Calculated properties

compound	space group	method	D(E) averaged from about 0.4 eV below to about 0.4 eV above EF [states/eV per atom]	DOS spin polarization near EF [%]	largest atomic spin magnetic moment [Bohr magnetons]	measured
FeB	Cmcm	AM05	0.777	-48.28	1.523	FeB (Pnma): ordered moment 1.1 μB (for Fe, 4 K, magnetisation)